At the GGA-PBE level, WMoO6 (Pmma) (remark: doubtful: it includes the strain energy of another functional's geometry) shows a ΔH_f of -2.0 eV/atom.
According to GGA-PBE, Mg₃SSe₂ (I4̄m2) (remark: doubtful) has a harmonic average of the effective mass of holes over crystal directions of 0.618 m₀.
At the GGA-PBE level, NbAl (P4/mmm) shows a density of states N(E) averaged over approximately E_F ± 0.2 eV of 0.533 states/eV per atom, an average band velocity magnitude at E_F of 5.503 10⁵ m/s, an elastic stiffness c11 of 298.9 GPa, an elastic stiffness c12 of 40.43 GPa, an elastic stiffness c13 of 106.4 GPa and an elastic stiffness c33 of 207.7 GPa.
At the PET-OMat-S (machine-learned potential) level, Sc₄IrPtGa₂ (R3̄m) (+1.6% biaxial (0001) strain at constant perpendicular cell length) shows an energy relative to the unstrained structure of 7.147 meV atom⁻¹ and an avg. in-plane stress (+ = tension) of 3.769 GPa.
In experiments on CaMnO3 (Pnma), the band gap is 1.55 eV (onset of optical conductivity). According to DFT-LDA, cubic CaMnO₃ (remark: not the ground state) has a calculated E_gap of 0.0 eV.
At the PBE+SOC level, a sheet of MoReS₂Se₂ (+1.5% equibiaxial in-plane strain) shows a density of states N(E) averaged over approximately E_F ± 0.2 eV of 0.581 states/eV per atom.
At the r²SCAN level, SrCaCo4O8 (Imm2) shows a largest local magnetic moment (spin contribution) of 2.760 μB.
According to GGA-PBEsol, cubic PbHfO₃ (Pm3̄m) (3 GPa) has a m_e* of 0.26 m₀.
According to MS2, HfTiNbN₃ (P3̄m1) (P3̄m1 site ordering, fraction of unlike pairs = 33%) has a density of states N(E) averaged over approximately E_F ± 0.4 eV of 0.395 states/eV per atom.
At the MACE-MPA-0 (machine-learned potential) level, Rb3CrF6 (I4/mmm) shows an average volume per atom of 21 Å3/atom.
At the r²SCAN+rVV10 level, ZnPb₃O₄ (P4mm) (+0.5% [100] uniaxial strain) shows an average volume per atom of 18 Å3/atom.
At the MACE-MPA-0+D3(BJ) (machine-learned potential) level, InScAl₂S₆ (Cm) shows a frequency of the lowest Γ-point optical mode (negative values denote imaginary frequencies) of 45.92 cm^-1.
According to CHGNet 0.3.0 (machine-learned potential), LuNi2B2C (I4/mmm) has an average volume per atom of 10 Å3/atom.
According to r²SCAN+rVV10, MgLi (R3̄m) (cell parameters taken from MgAg) has a density of states N(E) averaged over approximately E_F ± 0.2 eV of 0.353 states/eV per atom and an average band velocity magnitude at E_F of 9.314 10⁵ m/s.
According to GGA-PBEsol, CoNiGeSi (P2₁) (+3% [010] uniaxial strain) has a first-shell Ge bond distance (max.) of 2.843 Å and an average Poisson strain of -0.979 %.
At the GGA-PBE level, La₅YO₉ (R3) shows a ΔH_f of -3.4 eV/atom.
At the r²SCAN+rVV10 level, SnSeTe (P63mc) (on the lattice of MoSeTe) shows a density of states N(E) averaged over approximately E_F ± 0.2 eV of 0.576 states/eV per atom.
Experiment gives Cu3Sn (Pmmn) a = 4.32, b = 5.49, c = 4.74 Å (diffraction, on the paper's own axes) and a density of 8.9 g/cm³ (orthorhombic Cu3Ti type). According to GGA-PBEsol, epsilon-Cu₃Sn (Pmmn) has a lattice parameter along the a axis of 4.268 Å, a lattice parameter b of 5.443 Å, a unit-cell edge length c of 4.783 Å, a ρ_calc of 9.247 g/cm³, a ⟨d_NN⟩ of 2.607 Å and a shortest Sn–neighbor distance in the first coordination shell of 2.693 Å.
In experiments on Si (Ia-3), the volume is 18.26 Å³/atom (diffraction). According to GGA-PBE, Si (Ia-3) has an average volume per atom of 18 Å3/atom.
At the r²SCAN level, In₂AlAs₃ (I4̄m2) (biaxial ε_∥ = -3.6%, (110) plane) shows a calculated E_gap of 0.8 eV.
According to WC, GeBiGaS₄ (I4̄m2) (remark: doubtful) has a density of states N(E) averaged over approximately E_F ± 0.2 eV of 0.161 states/eV per atom.
At the GFN1-xTB (tight binding) level, Ga8PAs7 (Cm) (+1.8% shear strain between [001] and [010]) shows an energy relative to the unstrained structure of 0.760 meV atom⁻¹ and a τ of 0.577 GPa.
According to PBE+D3(BJ), ZrMoS4 (P-6m2) (+1.6% uniaxial strain along [0001], other dimensions held) has a ⟨d_NN⟩ of 2.486 Å, a shortest Zr–neighbor distance in the first coordination shell of 2.526 Å and a first-shell Zr bond distance (max.) of 2.526 Å.
According to GGA-PBE, Y2HfTiO7 (Cm) (+1% biaxial strain in the (100) plane, other dimensions held) (remark: doubtful: the k-points may have missed a band edge, or a crossing of bands) has a m_e* of 4.77 m₀.
At the MACE-MPA-0+D3(BJ) (machine-learned potential) level, HfSSe (P3m1) (-3% [0001] uniaxial strain) (remark: without LO-TO splitting) shows a highest phonon wavenumber at q = 0 (without LO–TO splitting) of 309 cm^-1.
According to r²SCAN, LaScGe (I4/mmm) has a density of states N(E) averaged over approximately E_F ± 0.2 eV of 1.129 states/eV per atom.
According to GGA-PBEsol, a sheet of SnSSe (+1.6% biaxial strain in its plane) has a calculated E_gap of 1.0 eV.
According to GGA-PBEsol, Mg₅HgSTe₂Se₃ (Cm) (biaxial ε_∥ = -2.4%, (100) plane) has a m_e* of 0.16 m₀.
At the DFT-LDA level, CuSbS₂ (Pnma) (strained +3.6% in shear between [100] and [001]) shows a m_e* of 0.65 m₀.
In the lab, MgGeO3 (C2/c) shows a volume of 10.88 Å³/atom (293 K, diffraction). According to rigid-ion Morse (force field), MgGeO₃ (R32) has an average volume per atom of 10 Å3/atom.
At the GGA-PBEsol level, ZnSiN₂ (R3m) shows a ΔH_f of -0.6 eV/atom.
According to GGA-PBEsol, a sheet of SnO (-0.8% equibiaxial in-plane strain) (remark: without LO-TO splitting) has a highest phonon wavenumber at q = 0 (without LO–TO splitting) of 583 cm^-1.